Simulation summary

LDA run on Nb2W2Se7Te [Pm] (remark: doubtful: it includes the strain energy of another functional's geometry) finished: energy of formation = -0.7 eV per atom
SevenNet-0 (machine-learned potential) run on GeZrTi2O8 [I-4m2] finished: energy of formation = -2.5 eV per atom
LDA run on fluorite-type CuAl2 finished: lattice constant a = 5.668 Å, density = 4.287 g/cm³, mean distance to the nearest neighbour = 2.454 Å [observed: CuAl2 (I4/mcm): density = 4.35 g/cm³]
r²SCAN run on Ru4NbTa3 [Pmmm], at 3 GPa finished: density of states within about 0.2 eV of the Fermi level = 0.789 states/eV per atom
WC run on Al2LiNaO4 [Pc], +2% biaxial strain in the (100) plane, other dimensions held finished: mean electron mass = 0.44 electron masses
r²SCAN+rVV10 run on Mn2HfSr3O9 [P4mm], -2.25% biaxial strain in the (001) plane finished: net moment = 0.0 μB per atom
LAK run on AuKBr2 [P-3m1], on the lattice of KTlBr2 finished: theoretical smallest direct gap = 1.240 eV
PET-OMat-S (machine-learned potential) run on rock-salt lutetium monosulfide [Fm-3m], -3% biaxial strain in the (110) plane, other dimensions held finished: energy relative to the unstrained cell = 27.34 meV/atom, mean in-plane stress, positive in tension = -8.296 GPa
r²SCAN run on Si5GeN8 [Cc] finished: mean electron mass = 0.50 electron masses
revPBE run on indium bismuthide (InBi) [P4/nmm] finished: density of states within about 0.4 eV of the Fermi level = 0.337 states/eV per atom
PBE+D3(BJ) run on potassium triiodide (KI3) [I4/mmm] finished: energy of formation = -1.0 eV per atom [observed: KI3 (phase not stated): formation enthalpy = -76.6 kcal/mol (298 K)]
LDA run on NiCoFe [Imm2], +1.5% uniaxial strain along [010] finished: volume = 10 Å³ per atom
MACE-MPA-0 (machine-learned potential) run on Al2NiCo [P3m1] finished: shear modulus (Hill average) = 57.87 GPa, Young's modulus (Hill average) = 153.1 GPa, elastic constant C11 = 208.0 GPa, elastic constant C12 = 105.0 GPa, elastic constant C13 = 96.47 GPa, elastic constant C33 = 293.1 GPa
optB88-vdW run on Pt4SiGe3 [Pm] finished: volume = 17 Å³ per atom
MACE-MPA-0 (machine-learned potential) run on CrTi4N5 [R-3m], at 3 GPa finished: volume = 9 Å³ per atom
GGA-PBE run on NiAs-type molybdenum mononitride, +1.5% uniaxial strain along [1-100] finished: volume = 10 Å³ per atom [observed: unstrained MoN (P63mc): volume = 10.01 Å³/atom (diffraction)]
GGA-PBEsol run on AlGaInN3 [P3m1] finished: volume = 12 Å³ per atom
HSE06@PBE run on AlGa2PAs2 [Imm2] finished: theoretical band gap = 1.8 eV
LDA run on Al2NAs [Pmn21] finished: theoretical band gap = 0.0 eV
vdW-DF run on Cu3Ni4Co3 [P3m1], -1% biaxial strain in the (0001) plane finished: net moment = 0.7 μB per atom
MACE-MPA-0 (machine-learned potential) run on AgSbOS [P3m1] (remark: doubtful: it relaxed to a cell whose proportions differ from the given one's by over 8%) finished: volume = 22 Å³ per atom
r²SCAN run on AlGaN2 [P3m1] (remark: doubtful: it includes the strain energy of another functional's geometry) finished: energy relative to the Pmn21 structure = 4.67 meV/atom
PET-OMat-S (machine-learned potential) run on Li2Ni3Ga [R-3m] finished: bulk modulus = 96 GPa
WC run on fcc erbium finished: net moment = 2.2 μB per atom [observed: Er (hcp, P63/mmc): saturation moment per atom = 8.8 μB (in strong magnetic field)]
LDA (VWN) run on Al3GaSb4 [P-43m] finished: theoretical smallest direct gap = 0.606 eV
RPBE run on AlCsSiO4 [P1] (remark: doubtful: it includes the strain energy of another functional's geometry) finished: energy of formation = -2.6 eV per atom
optB88-vdW run on SnTiBa2O6 [P4/mmm], +2.4% biaxial strain in the (001) plane, other dimensions held finished: energy relative to the unstrained cell = 16.40 meV/atom, mean in-plane stress, positive in tension = 7.869 GPa
PBE0@PBE run on Zr2SrBaO6 [P4/mmm] finished: theoretical smallest direct gap = 6.142 eV
PET-MAD-S 1.6 (machine-learned potential) run on Al5PAs4 [I-4m2] finished: energy of formation = -0.6 eV per atom
GGA-PBE run on NbPO5 [P4/nmm] finished: volume = 13 Å³ per atom [observed: NbPO5 (P4/n): volume = 11.97 Å³/atom (diffraction)]
GGA-PBEsol run on TiNbN2 [P4/mmm], on the lattice of ZrNbN2 finished: density of states within about 0.2 eV of the Fermi level = 0.544 states/eV per atom
LDA run on Ta3Nb3C2B4 [P-3m1] finished: density of states within about 0.4 eV of the Fermi level = 0.321 states/eV per atom